DFT results

Calculations on WPF in P-6m2, #187 with rev-vdW-DF2 yield a calculated band gap of 0.00 eV. Calculations on a freestanding sheet of GaSbS3 with GGA-PBEsol yield a mean distance to the nearest neighbour of 2.535 Å, a height between the outermost atoms of 6.034 Å, a lattice constant a of 3.691 Å and a mean distance from the Ga site to its 6 nearest neighbours of 2.530 Å. Calculations on Ge2Bi2Te5 in Cm, #8 ((001) in-plane biaxial strain of -2.4%, no out-of-plane cell relaxation) with PET-OMat-S (machine-learned potential) yield an energy relative to the unstrained cell of 10.16 meV/atom and a mean in-plane stress, positive in tension of -2.082 GPa. Calculations on Ca3SiSe in Imma, #74 (biaxial ε∥ = -3%, (001) plane) with GGA-PBEsol yield an energy relative to the unstrained cell of 7.602 meV/atom and a mean in-plane stress, positive in tension of -1.421 GPa. Calculations on Ni2FeCrP2 in P-62m, #189 (biaxial ε∥ = -1.5%, (0001) plane) with GGA-PBE yield a strain normal to the (0001) plane of 1.391 %. With GGA-PBEsol, we obtain for VNbN2 in Pmm2, #25 a volume of 9.5 Å³/atom. With PBE0@PBE, we obtain for In2SeS in P-6m2 (at 1.5 GPa) a calculated band gap of 1.80 eV. Calculations on Al4Ba in I4/mmm, #139 (biaxial ε∥ = +3%, (001) plane) with LDA (remark: without LO-TO splitting) yield a highest zone-center phonon of 319 cm-1. Calculations on SnGe in P6_3mc, #186 with r²SCAN yield a density of states within about 0.2 eV of the Fermi level of 0.018 states/eV per atom and an energy relative to the P3m1 structure of -49.49 meV/atom. With rSCAN, we obtain for IrRu5 in R32, #155 a density of states within about 0.2 eV of the Fermi level of 0.830 states/eV per atom. With GGA-PBEsol, we obtain for NiAs-type TiS a density of 4.642 g/cm³, a mean distance to the nearest neighbour of 2.450 Å, a lattice constant a of 3.208 Å, a lattice constant c of 6.416 Å and a mean distance from the S site to its 6 nearest neighbours of 2.450 Å. In experiments on it, the density is 4.46 g/cm³ (hexagonal, theoretical density) and a = 3.3, c = 6.44 Å (NiAs type, low-temperature form). Calculations on AlSc2YN4 in P2/m, #10 with GGA-PBEsol yield a volume of 11.5 Å³/atom. With TPSS, we obtain for MnLiO2 in R3m, #160 (remark: not the ground state) a calculated band gap of 0.00 eV. With rev-vdW-DF2, we obtain for MgPbS2 in Cm, #8 a mean distance from the Mg site to its 5 nearest neighbours of 2.767 Å. With PET-MAD-S 1.6+D3(BJ) (machine-learned potential), we obtain for AlGaInP3 in P3m1, #156 (using the InGaAlAs3 cell parameters) a shear modulus (Hill average) of 38.77 GPa, a Young's modulus (Hill average) of 91.94 GPa, an elastic constant C11 of 105.0 GPa, an elastic constant C12 of 23.95 GPa, an elastic constant C13 of 15.74 GPa and an elastic constant C33 of 118.2 GPa. Calculations on Pb2TiZrO6 in P4/mmm with GGA-PBE yield a volume of 13.6 Å³/atom. Calculations on CuSbTeSe in R3m, #160 with GGA-PBEsol yield a volume of 24.8 Å³/atom. With r²SCAN, we obtain for a freestanding sheet of AsP an ionization potential of 4.69 eV. Calculations on a freestanding sheet of Sn3S4Se2 with PBE0@PBE (remark: doubtful) yield an electron affinity of 4.51 eV. Calculations on MoW2C3 in P-6m2, #187 ([11-20] axis strained uniaxially by +1%) with GGA-PBE yield a density of states within about 0.2 eV of the Fermi level of 0.180 states/eV per atom, an energy relative to the unstrained cell of 1.701 meV/atom and a uniaxial stress, positive in tension of 5.654 GPa. Calculations on wurtzite AlP in P63mc (-3.6% biaxial strain in the (11-20) plane) with r²SCAN yield an electron effective mass of 0.33 m_e. With MACE-MPA-0 (machine-learned potential), we obtain for NbTaLi2S6 in Pmc2_1, #26 a shear modulus (Hill average) of 16.02 GPa and a Young's modulus (Hill average) of 40.76 GPa. Calculations on Fe2O3 in R-3c, #167 ([1-100] axis strained uniaxially by +1.5%) with GGA-PBE yield a lattice constant a of 4.814 Å, a lattice constant c of 13.28 Å, a density of 6.050 g/cm³, a mean distance to the nearest neighbour of 1.892 Å, a shortest distance from Fe to its first shell of neighbours of 1.891 Å and a longest distance from Fe to its first shell of neighbours of 1.966 Å. Experiment gives unstrained Fe2O3 (R-3c) a density of 5.12 g/cm³ (given as specific gravity). Experiment gives unstrained Fe2O3 (alpha, rhombohedral (corundum type), R-3c) a = 5.032, c = 13.729 Å (300 K, hexagonal setting, powder XRD). Calculations on Ti2NBr in Pmm2, #25 with rev-vdW-DF2 yield a density of states within about 0.2 eV of the Fermi level of 0.581 states/eV per atom and a mean Fermi velocity of 2.214 10⁵ m/s. With GGA-PBE, we obtain for PbSiGe2 in Pmm2, #25 ([100] axis strained uniaxially by +1.5%) a longest distance from Pb to its first shell of neighbours of 2.727 Å and a mean transverse strain of -0.380 %. Calculations on VCo2Al in Fm-3m with LDA yield a density of states within about 0.2 eV of the Fermi level of 0.911 states/eV per atom, a mean Fermi velocity of 1.934 10⁵ m/s, a spin polarisation near the Fermi level of 29.46 % and a largest spin moment on one atom of 0.741 μB. In experiments on it, the ordered moment is 0.92 μB (for Co). With PET-OMAD-S+D3(BJ) (machine-learned potential), we obtain for Cs2TeCl3Br3 in R3m a formation energy of -1.43 eV/atom. Calculations on FeMnCaP2 in I-4m2, #119 (biaxial ε∥ = +1%, (001) plane) with WC yield a volume of 14.4 Å³/atom. Calculations on HfGe2SiO8 in Pmmm, #47 with LDA yield an electron effective mass of 0.33 m_e. Calculations on a freestanding sheet of BiSbSe2Te with HSE yield a calculated band gap of 1.23 eV. Calculations on NaBaZrBiO6 in F-43m with TPSS yield a calculated smallest direct gap of 1.724 eV. Calculations on InCuS2 in R3m, #160 with GGA-PBEsol yield a formation energy of -0.45 eV/atom. In experiments on InCuS2 (I-42d), the formation enthalpy is -221.7 kJ/mol.